{"compound": "SmMn2Si2", "space_group": "I4/mmm, #139", "method": "LAK", "theoretical band gap [eV]": 0.00}
{"compound": "TiV2", "space_group": "Fd-3m, #227", "method": "rev-vdW-DF2", "theoretical band gap [eV]": 0.00}
{"compound": "Mn3TeO6", "space_group": "R-3, #148", "system": "under biaxial strain of +2% in the (0001) plane", "experimental value": "unstrained Mn3TeO6 (R-3): band gap 2.6 eV (powder, UV-vis diffuse reflectance)", "method": "mBJ", "remark": "not the ground state", "theoretical band gap [eV]": 1.44}
{"compound": "ordered Sr0.5Ca0.5RuO3", "space_group": "I-42m, #121", "system": "under biaxial strain of +1% in the (001) plane", "method": "DFT-PBEsol", "theoretical band gap [eV]": 0.00}
{"compound": "La4TeS3O4", "space_group": "Cm, #8", "system": "under biaxial strain of -0.5% in the (100) plane", "method": "HSE06@PBE", "theoretical band gap [eV]": 1.63}
{"compound": "Si2CGe", "space_group": "P-4m2, #115", "method": "MS2", "theoretical band gap [eV]": 0.00}
{"compound": "Nb2SiC", "space_group": "P4/mmm, #123", "method": "PBE+SOC", "theoretical band gap [eV]": 0.00}
{"compound": "ordered Si0.5Ge0.5", "space_group": "F-43m, #216", "system": "constrained to the SiSn lattice", "experimental value": "Si0.5Ge0.5 (alloy, amorphous): optical gap 1.43 eV (film, hydrogenated a-Si,Ge:H, about 50 at.% Ge, magnetron sputtered, Tauc plot)", "method": "PBEsol0", "remark": "doubtful: the run may have ended in a false, metastable or unconverged electronic or spin state", "theoretical band gap [eV]": 0.00}
{"compound": "ordered AlSb0.25As0.75", "space_group": "P-43m, #215", "system": "(001) plane strained biaxially by +2.25%, remaining dimensions unchanged", "method": "PBE0", "theoretical band gap [eV]": 2.02}
{"compound": "ordered In0.5Ga0.5N", "space_group": "P3m1, #156", "experimental value": "In0.5Ga0.5N (alloy, wurtzite, P63mc): band gap 1.75 eV (film, 295 K, optical absorption)", "method": "DFT (LDA)", "theoretical band gap [eV]": 0.45}
{"compound": "ordered In0.5Ga0.5Sb", "space_group": "P3m1, #156", "system": "under biaxial strain of -1% in the (0001) plane", "experimental value": "unstrained In0.5Ga0.5Sb (alloy, F-43m): band gap 0.34 eV", "method": "PW91", "theoretical band gap [eV]": 0.00}
{"compound": "YAH (YAlO3)", "system": "-2.4% strain applied along the [1-100] axis", "method": "HSE06@PBE", "theoretical band gap [eV]": 5.47}